DFT-LDA run on ScBN₂ (R3) (remark: doubtful: it includes the strain energy of another functional's geometry) finished: heat of formation = -1.40 eV atom⁻¹
DFT (PBEsol) run on wurtzite gallium nitride finished: heat of formation = -0.63 eV atom⁻¹ [measured: formation enthalpy = -160 kJ/mol (298 K, thermochemical tables)]